Computed values

* beta-GaN: PBE+D3 E_form -0.6 eV atom⁻¹ [measured: GaN (P63mc): formation enthalpy -130 kJ/mol (a quantity whose measured values have been debated)]
* ReMoW2S8 (P-6m2, no. 187): r2SCAN+D3(BJ) (remark: doubtful: it includes the strain energy of another functional's geometry) E_form -0.9 eV atom⁻¹
* CoPtNi2Si4 (Pm): SevenNet-l3i5 (machine-learned potential) E_form -0.6 eV atom⁻¹
* PbRbCsCl6 (F-43m, no. 216): DFT-LDA E_form -1.6 eV atom⁻¹
* WPb2TeO8 (I-4, no. 82): r²SCAN E_form -1.6 eV atom⁻¹
* PtFeSi4 (R-3m, no. 166): GGA-PBE E_form -0.4 eV atom⁻¹
* SnSi2O6 (C222, no. 21): DFT-LDA E_form -2.4 eV atom⁻¹
* Ga5CuSe8 (F-43m, no. 216): optB88-vdW E_form -0.4 eV atom⁻¹
* BiSbSe3 (R3m, no. 160): MS2 (remark: doubtful: it includes the strain energy of another functional's geometry) E_form -0.3 eV atom⁻¹
* ZrPtS4 (P-3m1): rev-vdW-DF2 E_form -1.1 eV atom⁻¹
* Sr2HfZrO6 (P4/mmm): LAK (remark: doubtful: it includes the strain energy of another functional's geometry) E_form -3.7 eV atom⁻¹
* CrNaSSe (R3m, no. 160): revPBE (remark: doubtful: it includes the strain energy of another functional's geometry) E_form -0.9 eV atom⁻¹